Computed values

Task: estimate the vdW-DF result for alpha-PbO2-type SnO2 in Pbcn.
Answer: bulk elastic modulus 140 GPa
Measurements on SnO2 (Pbcn) find a bulk modulus of 208 GPa (powder, X-ray diffraction in a diamond anvil cell).

Q: What does MACE-MPA-0+D3(BJ) (machine-learned potential) give for cubic Ba2SnPbO6 in Fm-3m, No. 225?
A: The bulk elastic modulus is 129 GPa.

Task: estimate the MACE-MPA-0 (machine-learned potential) result for InGa2AlO6 in R3.
Answer: bulk elastic modulus 186 GPa

Q: What does PET-MAD-S 1.6 (machine-learned potential) give for LaTeF in P4/nmm?
A: The bulk elastic modulus is 71 GPa.

Q: What does PET-MAD-S 1.6 (machine-learned potential) give for In6N5As in Cm?
A: The bulk elastic modulus is 115 GPa.

Task: estimate the PBE+D3(BJ) result for MgPbO2 in P4mm.
Answer: bulk elastic modulus 38 GPa

Q: What does PBEsol give for monoclinic NbAs2 in C2/m, No. 12 (C2 before optimization)?
A: The bulk elastic modulus is 140 GPa.

Q: What does SevenNet-0 (machine-learned potential) give for trigonal AuYSe2 in P3m1, No. 156 (remark: doubtful: it relaxed to a cell whose proportions differ from the given one's by over 8%)?
A: The bulk elastic modulus is 23 GPa.

Task: estimate the PBE result for hexagonal close-packed Ni.
Answer: bulk elastic modulus 195 GPa
In the lab, Ni (fcc, Fm-3m) shows a bulk modulus of 176 GPa (polycrystal).

Q: What does SevenNet-l3i5 (machine-learned potential) give for SiGe in P63/mmc?
A: The bulk elastic modulus is 88 GPa.

Task: estimate the PET-OMat-S+D3(BJ) (machine-learned potential) result for monoclinic BiSbSeTe2 in Cm, No. 8.
Answer: bulk elastic modulus 37 GPa

Q: What does LDA give for tetragonal CuTl5Se8 in P-42m, No. 111?
A: The bulk elastic modulus is 32 GPa.